Calculated properties

| formula | symmetry | case | method | remark | result | observed |
|---|---|---|---|---|---|---|
| FePtNi2 | F222 | - | HSE | - | net spin moment 1.39 μ_B/atom | - |
| ZnSrSi2N4 | I-4, #82 | - | GGA-PBEsol | - | minimum optical phonon frequency ω_min at the Γ point (imaginary modes negative) 144.9 1/cm; average electronic part of the relative permittivity 5.733; directionally averaged long-wavelength refractive index 2.394; ne − no -0.109 | - |
| FeAu2Cu | P4/mmm | - | EAM (force field) | - | minimum optical phonon frequency ω_min at the Γ point (imaginary modes negative) 67.19 1/cm | - |
| Ga3SbAs2 | I-4m2 | - | GGA-PBEsol | - | calculated Eg 0.00 eV | - |
| CdCN2 | C2/m, #12 | - | DFT-LDA | - | calculated Eg 2.12 eV | - |
| InAl3As4 | P3m1 | - | rev-vdW-DF2 | - | minimum optical phonon frequency ω_min at the Γ point (imaginary modes negative) 42.72 1/cm | - |
| InSeI | C2/m, #12 | - | SevenNet-l3i5+D3(BJ) (machine-learned potential) | doubtful: it relaxed to a cell whose proportions differ from the given one's by over 8% | formation energy -0.65 eV atom⁻¹ | - |
| MoW2Nb3 | P2/m, #10 | uniaxially strained by +0.75% along [001] | r²SCAN | - | largest W–ligand distance in the first coordination shell 3.288 Å; average strain perpendicular to the loading direction -0.264 % | - |
| CdSrBaP2 | Cmc2_1, #36 | - | GGA-PBEsol | without LO-TO splitting | highest optical phonon frequency at Γ 259 1/cm | - |
| InGaAsSb | P3m1, #156 | biaxial ε∥ = +1.5%, (11-20) plane | GGA-PBEsol | - | E(ε) − E(0) 4.226 meV per atom; average of the two in-plane principal stresses (tension taken as positive) 1.563 GPa | - |
| CdScAsSe | R3m | on the lattice of CdYAsSe | r²SCAN | without LO-TO splitting | highest optical phonon frequency at Γ 233 1/cm | - |
| CoGe | Pnma | -1% biaxial strain in the (010) plane | PET-OMAD-S (machine-learned potential) | - | minimum optical phonon frequency ω_min at the Γ point (imaginary modes negative) 108.3 1/cm | - |
| PbAlBHfSe6 | R3, #146 | - | SCAN+rVV10 | - | electron effective mass m* 0.35 mₑ | - |
| ScGeSe3 | Cmc21 | - | OFR2 | doubtful: it includes the strain energy of another functional's geometry | formation energy -0.97 eV atom⁻¹ | - |
| TiMo3S6Te2 | P3m1 | - | rVV10 | - | D(E) averaged from about 0.4 eV below to about 0.4 eV above EF 0.213 states/eV per atom | - |
| NbBaP2O8 | C2/m, #12 | - | GGA-PBEsol | doubtful: a missing or small moment may come from starting with too little spin, or none | D(E) averaged from about 0.4 eV below to about 0.4 eV above EF 0.513 states/eV per atom | - |
| Cu2AgPd3 | P-3m1, #164 | - | GGA-PBEsol | - | minimum optical phonon frequency ω_min at the Γ point (imaginary modes negative) 51.59 1/cm; phonon-induced electrical resistivity parallel to the basal plane at 300 K 2.928 μΩ·cm; 300 K lattice-scattering resistivity along c 3.089 μΩ·cm; EPC constant λ 0.120; mean free path le of conduction electrons at 300 K 33.14 nm | - |
| CsLiPbF6 | P312 | - | r²SCAN | - | calculated Eg 4.35 eV | - |
| HgCd3SeTe3 | R3m, #160 | - | vdW-DF2 | - | formation energy -0.35 eV atom⁻¹ | - |
| ordered FrBr0.75I0.25 | Cmmm, #65 | - | r²SCAN | - | calculated Eg 4.13 eV | - |
| ordered GaP0.5Sb0.5 | R3m, #160 | biaxial ε∥ = -2.4%, (0001) plane | r2SCAN+rVV10 | - | E(ε) − E(0) 13.84 meV per atom; average of the two in-plane principal stresses (tension taken as positive) -3.991 GPa | - |
| TlBa2NaI6 | R3, #146 | - | r2SCAN+D4 | doubtful | direction-averaged hole mass mh (harmonic mean) 4.837 mₑ | - |
| Fe4Pt5 | I4/mmm | - | EAM (force field) | - | V/N 13.0 Å³/atom | - |
| W4NbSc | F-43m, #216 | - | mBEEF | - | V/N 17.3 Å³/atom | - |
| Cu3PSe4 | P-43m | - | optB86b-vdW | - | calculated Eg 0.00 eV | Cu3PSe4 (Pmn21): band gap 1.4 eV (powder, 295 K, diffuse reflectance) |
| Ag2BeGeS4 | I-4, #82 | under +2.25% shear between [110] and [001] | GGA-PBEsol | - | E(ε) − E(0) 0.818 meV per atom; tangential stress 0.610 GPa | - |
| BiYK2S4 | P2/m, #10 | - | DFT-LDA | - | V/N 24.8 Å³/atom | - |
| AlPdLi2 | F-43m, #216 | cell parameters taken from Li2PdIn | r²SCAN | - | calculated Eg 0.00 eV | - |
| AgTi3 | Pm-3n, #223 | biaxial ε∥ = -3%, (001) plane | r²SCAN | - | D(E) averaged from about 0.2 eV below to about 0.2 eV above EF 1.105 states/eV per atom; E(ε) − E(0) 25.60 meV per atom; average of the two in-plane principal stresses (tension taken as positive) -8.612 GPa | - |
| NiAs-type IrSn | P63/mmc | - | optB88-vdW | - | V/N 20.2 Å³/atom | volume 19.05 Å³/atom (diffraction) |
| Al2Ru3W | P4/mmm, #123 | biaxial ε∥ = -1%, (100) plane | HSE | without LO-TO splitting | highest optical phonon frequency at Γ 403 1/cm | - |
| chalcopyrite ZnGeSb2 | - | - | DFT-LDA | - | C44 39.29 GPa; isotropic Poisson ratio (VRH) 0.264; longitudinal sound velocity vl (polycrystalline) 4.085 km/s; polycrystalline transverse sound velocity 2.312 km/s; elastic Debye temperature θD 254.1 K | - |